crystal	space group	case	theory	remark	result	experiment
ordered Si₀.₅Ge₀.₅S₂	I4₁/a, No. 88	-	GLLB-SC	-	hole effective mass (harmonic mean over directions) 1.009 m_0	-
MoRh3Zn2	P4/mmm	-	PBEsol+DMFT	-	maximum dynamically screened moment of a d shell in the paramagnetic state 0.120 μ_B; maximum instantaneous local moment of a d shell 1.787 μ_B; m*/m_band 1.147	-
MgCdZnTeSe₂	C2, No. 5	-	DFT (PBEsol)	-	effective mass of electrons 0.10 m_0	-
WHfS₄	P6̄m2, No. 187	-	r²SCAN+D3(BJ)	-	mass density 6.833 g/cc; mean NN distance 2.476 Å; lattice parameter along the a axis 3.339 Å; unit cell dimension c 12.35 Å; average of the 6 shortest interatomic distances from the Hf site 2.506 Å	-
GaAl4N5	Imm2	-0.5% uniaxial strain along [100]	WC	-	calculated electronic band gap 3.0 eV	-
HgBe₂S₂Te	P3m1, No. 156	-	hybrid DFT (HSE06)	-	average volume per atom 21 Å³/atom	-
scandium orthoaluminate	P2₁/m, No. 11	-3% (100) biaxial strain	rigid-ion Morse (force field)	-	average volume per atom 11 Å³/atom	unstrained ScAlO3 (Pnma): volume = 9.30 Å³/atom (293 K, diffraction)
SrCuGe	P63/mmc	+1.6% biaxial strain in the (11-20) plane	DFT (PBEsol)	without LO-TO splitting	highest optical phonon frequency at Γ 227 cm^-1	-
Sc₂AlN₃	Immm, No. 71	at p = 10 GPa	GW (G₀W₀@HSE06)	-	calculated minimum direct band gap 3.082 eV	-
Ti₄MoWC₄	Pm, No. 6	-	hybrid DFT (HSE06)	-	formation energy per atom -0.8 eV/atom	-
HfZr₂TaN₄	P2/m, No. 10	-	DFT (r2SCAN)	-	calculated electronic band gap 0.0 eV	-
PrAuGe	P6₃mc, No. 186	-	hybrid DFT (HSE06)	-	calculated electronic band gap 0.0 eV	-
VWP₂	Pmc2₁, No. 26	-	DFT (r2SCAN)	-	formation energy per atom -0.7 eV/atom	-
TaNi₅	P6̄2m, No. 189	at the lattice parameters of VNi₅	DFT (PBEsol)	-	lowest ω_opt(Γ) (< 0 if imaginary) 158.1 cm^-1	-
CuInSn	Ima2, No. 46	-	r²SCAN+rVV10	-	formation energy per atom 0.0 eV/atom	-
MnPdCuGe2	I-4m2	-	WC	-	magnetic moment 0.7 μ_B/atom	-